DFT results

As measured, SrGe4O9 (P321) has a volume of 12.60 Å³/atom (293 K, diffraction). With PBEsol, we obtain for SrGe4O9 [C2] a volume per atom of 13 Å3/atom.